cubic rubidium lithium lutetium chloride Rb2LiLuCl6 in Fm-3m, no. 225; mBJ; calculated widest gap near the Fermi level 6.878 eV; calculated gap between filled and empty levels 6.878 eV
TeOF2 in Pca21, N substituting for O, 25% N; rVV10; net spin moment of the cell 1 μB; largest spin moment on one atom 0.673 μB
monoclinic SnCdAt4 in P21/m, no. 11; r²SCAN+rVV10; hole mass (harmonic mean over directions) 0.669 m_e; shear modulus (Hill average) 7.79 GPa; Young's modulus (Hill average) 20.25 GPa; energy of mixing from CdAt2 and SnAt2 in the R-3m structure 9.649 meV/atom; Poisson's ratio (Hill average) 0.300
tetragonal Ru-Rh-Pt compound RuRh2Pt in I4/mmm, no. 139, Zn incorporated on the Pt sublattice (Zn_{Pt}), 20% Zn substitution; r²SCAN+SOC; density of states within about 0.4 eV of the Fermi level 1.033 states/eV per atom
Nb8Al in Fmmm; DFT-PBEsol; density of states within about 0.4 eV of the Fermi level 1.050 states/eV per atom
cubic Mg-Au-Ag compound Mg2AuAg in Fm-3m, no. 225, (110) surface plane, d_slab = 11.5 Å; DFT (LDA) (remark: doubtful: it includes the strain energy of another functional's geometry); surface energy 1.21 J/m2
monoclinic zirconium titanium nitride ZrTiN in C2/m, no. 12, (010) surface plane, d_slab = 7.9 Å; r²SCAN+rVV10; density of states within about 0.2 eV of the Fermi level 0.748 states/eV per atom
orthorhombic cesium cadmium sulfide Cs2CdS2 in Ibam, no. 72; DFT (r2SCAN); lattice constant a 7.426 Å; lattice constant b 14.04 Å; lattice constant c 6.767 Å
trigonal Eu2O2S in P-3m1, no. 164, (11-20) surface plane, d_slab = 5.8 Å; CHGNet 0.3.0 (machine-learned potential); surface energy 0.69 J/m2
Ca2Zn2PS2Cl in Imm2; DFT (r2SCAN); mean distance from Zn to its 6 nearest neighbours 2.845 Å
triclinic CuSiF6 in P-1, no. 2, neutral F vacancy (V_{F}) (site 1 of 3), 32-atom cell, chemical potentials of the pure elements; DFT-PBEsol (remark: doubtful); formation energy 2.61 eV
trigonal SnGeSi6 in P3m1, no. 156, neutral O interstitial (O_{i}), calculated in a cell of 32 atoms; HISS; calculated widest gap near the Fermi level 0.509 eV; calculated gap between filled and empty levels 0.509 eV
tetragonal Cs2N3Br in P4/mbm, no. 127, (100) surface plane, d_slab = 6.3 Å; hybrid DFT (HSE06); surface energy 0.13 J/m2
tetragonal Ti-Nb-Co-Al compound TiNbCo4Al2 in P-4m2, no. 115, Ta incorporated on the Ti sublattice (Ta_{Ti}), 1 in every 4 substituted; DFT-PBEsol; density of states within about 0.4 eV of the Fermi level 0.853 states/eV per atom
orthorhombic YGe2NbO6 in Amm2, no. 38, (010) surface plane, d_slab = 6.2 Å; DFT (r2SCAN); surface energy 0.64 J/m2
hexagonal La-Ni-Cu compound LaNi3Cu2 in P6/mmm, no. 191, neutral La interstitial (La_{i}), calculated in a cell of 36 atoms; DFT (r2SCAN); largest shift of a host atom 1.115 Å
monoclinic uranium ruthenium silicide URu2Si2 in C2/m, no. 12; DFT (r2SCAN); density of states within about 0.4 eV of the Fermi level 0.649 states/eV per atom; largest spin moment on one atom 2.199 μB; vs experiment: URu2Si2 (CeCu2Si2 type, I4/mmm): ordered moment 0.03 μB (for U)
AgMnZrS4 in Imma; DFT (r2SCAN) (remark: not the ground state); volume 20.9 Å³/atom
monoclinic lanthanum yttrium gallium selenide La3Y2GaSe4 in Cm, no. 8; DFT-PBEsol; density 6.228 g/cm³; mean distance to the nearest neighbour 2.916 Å; lattice constant a 13.28 Å; lattice constant b 5.927 Å; lattice constant c 9.383 Å; β of the conventional cell 134.9 °
cubic Sc-Hf-Rh-Co compound ScHfRhCo in F-43m, no. 216, (110) surface plane, d_slab = 6.7 Å; PBEsol+DMFT; largest lasting moment of a d shell in the paramagnet 0.300 μB; largest instantaneous moment of a d shell 1.474 μB; mass enhancement of the quasiparticles 1.241
β-Mn-type Al2Mo3C, (001) surface plane, d_slab = 6.8 Å; hybrid DFT (HSE06); calculated band gap 0.00 eV; vs experiment: bulk Al2Mo3C (P4132): band gap 0 eV (a metal, no gap)
Ga4Al3As7 in Imm2; GW (G₀W₀@PBEsol); calculated widest gap near the Fermi level 1.732 eV; calculated gap between filled and empty levels 1.732 eV
hexagonal ruthenium boride RuB in P63/mmc, no. 194; SG4 (remark: doubtful: it includes the strain energy of another functional's geometry); formation energy -0.29 eV/atom
cubic lithium beryllium tin germanide Li8Be4Sn3Ge in P-43m, no. 215; DFT (r2SCAN); volume 14.1 Å³/atom
trigonal GaSrSiH in P3m1, no. 156, (11-20) surface plane, d_slab = 4.2 Å; hybrid DFT (HSE06) (remark: doubtful: it includes the strain energy of another functional's geometry); surface energy 0.83 J/m2
monoclinic In2SSeTe in Cm, no. 8; HSE06+D3(BJ) (remark: doubtful: it includes the strain energy of another functional's geometry); formation energy -0.48 eV/atom
K2MgCl2I2 in I4/mmm, neutral H interstitial, 35-atom cell, from the pure elements; hybrid DFT (HSE06) (remark: doubtful: it includes the strain energy of another functional's geometry); formation energy 2.31 eV
orthorhombic calcium indium nitride Ca3InN3 in Cmcm, no. 63, (001) surface plane, d_slab = 5.0 Å; DFT-PBEsol; surface energy 0.63 J/m2
hexagonal Y-Pd-Al compound YPd3Al2 in P63/mmc, no. 194, Co incorporated on the Pd sublattice (Co_{Pd}) (4-fold site), 1 in every 24 substituted; SevenNet-l3i5 (machine-learned potential); substitution energy 1.11 eV
tetragonal Sc-Sn-Bi compound Sc5SnBi4 in I4/m, no. 87, Ag incorporated on the Bi sublattice (Ag_{Bi}), 1 in every 12 substituted; HISS; density of states within about 0.4 eV of the Fermi level 0.196 states/eV per atom
orthorhombic cadmium mercury telluride Cd2HgTe3 in Cmc21, no. 36, (010) surface plane, d_slab = 11.9 Å; r²SCAN+rVV10; surface energy 0.29 J/m2
tetragonal Pd-Au-Bi compound Pd12Au3Bi in P4/mmm, no. 123, Li incorporated on the Pd sublattice (Li_{Pd}) (site 3 of 5), 1 in every 24 substituted; DFT (r2SCAN); lattice constant a 4.004 Å; lattice constant c 15.85 Å; mean distance from the doped site to its 12 nearest neighbours 2.800 Å; change in volume per atom -0.306 %